DFT results

Task: estimate the HSE result for a neutral O self-interstitial (O_i) in paraelectric cesium dihydrogen phosphate (32-atom supercell).
Answer: net spin moment of the cell 2 μB

Task: estimate the r²SCAN result for the neutral Sc vacancy (V_Sc) in cubic MgSc2O4 in #227 (28-atom supercell, referenced to the pure elements) (remark: doubtful: it includes the strain energy of another functional's geometry).
Answer: defect formation energy 13.90 eV

Q: What does GGA-PBEsol give for the (11-20) trigonal Ga2NAs surface in #156 (3.6 Å thick layer)?
A: The computed band gap is 2.03 eV.

Q: What does PET-OMat-S+D3(BJ) (machine-learned potential) give for Ga-site Zn (Zn_Ga) (site 1 of 2) in trigonal ordered In0.5Ga0.5Se in #156 (substituted fraction x = 1/8)?
A: The substitution energy is 0.43 eV.

Q: What does PET-MAD-S 1.6 (machine-learned potential) give for orthorhombic ZnTl3 in #44?
A: The volume is 27.3 Å³/atom.

In experiments on WS2 (R3m), the ionisation energy is 5.74 eV (film, 1 layer).
Task: estimate the r2SCAN+rVV10 result for a 2D sheet of hexagonal tungsten disulfide in #194 (2L).
Answer: ionization energy 5.54 eV

Task: estimate the GGA-PBEsol result for F-site H (H_F) in wurtzite lithium fluoride in #186 (substituted fraction x = 1/18).
Answer: substitution energy 5.20 eV

Q: What does LDA give for Ti-site Sc (Sc_Ti) in monoclinic TaTiSi4 in #5 (substituted fraction x = 1/5) (remark: doubtful: it includes the strain energy of another functional's geometry)?
A: The substitution energy is -0.08 eV.